First-principles data

| formula | space group | case | theory | remark | result | experiment |
|---|---|---|---|---|---|---|
| Co2Nb | Fd-3m | - | PBEsol | - | mean density of states in a window of roughly ±0.2 eV centred on EF 1.568 states/eV per atom | - |
| orthorhombic NiGe | Pnma | (001) plane strained biaxially by -3.6% | PBE | - | mean density of states in a window of roughly ±0.2 eV centred on EF 0.357 states/eV per atom; energy difference ΔE with respect to the unstrained lattice 23.09 meV per atom; mean in-plane stress σ∥ (positive = tensile) -7.204 GPa | - |
| Zr4CSb4 | I4/mmm | - | PBE | - | mean density of states in a window of roughly ±0.2 eV centred on EF 0.821 states/eV per atom | - |
| SnTiS2Se2 | P3m1 | - | vdW-DF2 | - | mean density of states in a window of roughly ±0.2 eV centred on EF 0.095 states/eV per atom | - |
| Ti3Ni3Al2 | Pm | +2% biaxial strain in the (001) plane | r2SCAN+rVV10 | - | mean density of states in a window of roughly ±0.2 eV centred on EF 0.894 states/eV per atom | - |
| Ag2La | P6/mmm | - | PBEsol | - | mean density of states in a window of roughly ±0.2 eV centred on EF 0.872 states/eV per atom | - |
| CuMgPCl | Pmm2 | -0.75% axial strain in the [100] direction | LAK | - | mean density of states in a window of roughly ±0.2 eV centred on EF 0.211 states/eV per atom; average Fermi velocity 4.990 10⁵ m/s | - |
| rhombohedral Sb | R-3m | at 1.5 GPa | PBEsol | doubtful: the k-mesh, or the interpolation on it, may be too coarse | mean density of states in a window of roughly ±0.2 eV centred on EF 0.087 states/eV per atom | - |
| bcc Fe | Im-3m | - | PBE | - | mean density of states in a window of roughly ±0.2 eV centred on EF 0.938 states/eV per atom; average Fermi velocity 4.143 10⁵ m/s; spin polarization near EF 46.67 %; maximum local spin moment 2.176 μB | ordered moment 2.2 μB (for Fe, neutron scattering) |
| MgCuSn | F-43m | - | r2SCAN | - | mean density of states in a window of roughly ±0.2 eV centred on EF 0.331 states/eV per atom; average Fermi velocity 10.32 10⁵ m/s; G_VRH 40.72 GPa; modulus of elasticity (Hill average) 103.0 GPa; elastic stiffness c11 124.4 GPa; elastic stiffness c12 46.92 GPa | - |
| rocksalt InTe | - | - | AM05 | - | mean density of states in a window of roughly ±0.2 eV centred on EF 0.463 states/eV per atom | - |
| SrCu2Ga | R-3m | - | PBE+D3(BJ) | - | mean density of states in a window of roughly ±0.2 eV centred on EF 0.482 states/eV per atom; average Fermi velocity 6.285 10⁵ m/s | - |
| Ta3HfSi4 | Pmmm | - | LDA | - | mean density of states in a window of roughly ±0.2 eV centred on EF 0.427 states/eV per atom | - |
| NbWCN | Pmm2 | same cell size and shape as TaNbCN | PBEsol | - | mean density of states in a window of roughly ±0.2 eV centred on EF 0.128 states/eV per atom | - |
| W7Mo | P-4m2 | - | PBE | doubtful | mean density of states in a window of roughly ±0.2 eV centred on EF 0.392 states/eV per atom | - |
| FeSe | - | 2D sheet, -0.8% equibiaxial in-plane strain | PBE | doubtful | mean density of states in a window of roughly ±0.2 eV centred on EF 0.700 states/eV per atom; energy difference ΔE with respect to the unstrained lattice 1.236 meV per atom; mean in-plane stress (σxx + σyy)/2 (negative in compression) -0.646 N/m | - |
| WNbSe3Te | P3m1 | (0001) plane strained biaxially by -1.5% | PBE+D3(BJ) | - | mean density of states in a window of roughly ±0.2 eV centred on EF 0.798 states/eV per atom; energy difference ΔE with respect to the unstrained lattice 6.230 meV per atom; mean in-plane stress σ∥ (positive = tensile) -2.522 GPa | - |
| TaAs | Fm-3m | - | PBE | - | mean density of states in a window of roughly ±0.2 eV centred on EF 0.829 states/eV per atom; relative total energy (I41md phase taken as zero) 567.9 meV per atom | - |
| CsCl-type AlFe | - | +1.6% biaxial strain parallel to (001), zero out-of-plane strain | PBE | - | mean density of states in a window of roughly ±0.2 eV centred on EF 1.162 states/eV per atom; average Fermi velocity 2.927 10⁵ m/s; spin polarization near EF -76.64 %; maximum local spin moment 0.765 μB; energy difference ΔE with respect to the unstrained lattice 7.139 meV per atom; mean in-plane stress σ∥ (positive = tensile) 5.811 GPa | unstrained AlFe (Pm-3m): ordered moment 0 μB (for Fe) |
| WC-type NbN | - | - | optB88-vdW | - | mean density of states in a window of roughly ±0.2 eV centred on EF 0.124 states/eV per atom | - |
| Cu3W4 | Fmm2 | - | PBE | - | mean density of states in a window of roughly ±0.2 eV centred on EF 0.660 states/eV per atom | - |
| MoTaS2Se2 | P3m1 | under +2.25% shear between [1-100] and [11-20] | LDA | - | mean density of states in a window of roughly ±0.2 eV centred on EF 0.441 states/eV per atom | - |
| IrRu | P-6m2 | - | WC | - | mean density of states in a window of roughly ±0.2 eV centred on EF 0.860 states/eV per atom; average Fermi velocity 5.637 10⁵ m/s | - |
| ReZn | Pm-3m | on the lattice of MnZn | PBE | - | mean density of states in a window of roughly ±0.2 eV centred on EF 0.791 states/eV per atom; average Fermi velocity 5.918 10⁵ m/s | - |
| NiPdSi4 | R-3m | - | PBEsol | - | mean density of states in a window of roughly ±0.2 eV centred on EF 0.339 states/eV per atom | - |
| NiCoGeSi | Pm | under uniaxial strain of +2% in the [001] direction, other dimensions fixed | PBE | - | mean density of states in a window of roughly ±0.2 eV centred on EF 0.370 states/eV per atom; energy difference ΔE with respect to the unstrained lattice 3.949 meV per atom; stress along the uniaxial loading direction (positive for tension) 4.600 GPa | - |
| Pb2Na3 | C2/m | under +1.5% shear between [001] and [010] | LDA | doubtful | mean density of states in a window of roughly ±0.2 eV centred on EF 0.303 states/eV per atom | - |
| Re2SSeTe2 | P3m1 | on the lattice of W2SSeTe2 | vdW-DF | - | mean density of states in a window of roughly ±0.2 eV centred on EF 1.008 states/eV per atom | - |
| SnVS2Se2 | P3m1 | (0001) plane strained biaxially by +2% | LDA | - | mean density of states in a window of roughly ±0.2 eV centred on EF 0.498 states/eV per atom; spin polarization near EF 79.90 %; maximum local spin moment 1.479 μB | - |
| hexagonal close-packed Tl | - | at p = 4.5 GPa | PBE+D3(BJ) | - | mean density of states in a window of roughly ±0.2 eV centred on EF 0.399 states/eV per atom; average Fermi velocity 12.04 10⁵ m/s; unscreened plasma energy averaged over polarisation directions 8.465 eV; Drude plasma frequency for light polarized in the basal plane 7.955 eV; Drude plasma energy ħω_p along the c axis 9.403 eV; orientationally averaged ρλ figure of merit 9.673 10⁻¹⁶ Ω m² | - |
| AlBiTiScO6 | R3 | (0001) plane strained biaxially by +1.6% | LDA | - | mean density of states in a window of roughly ±0.2 eV centred on EF 0.361 states/eV per atom; maximum local spin moment 0.000 μB | - |
| ZnEuSe2 | R-3m | - | PBE | doubtful | mean density of states in a window of roughly ±0.2 eV centred on EF 0.529 states/eV per atom; spin polarization near EF 86.99 % | - |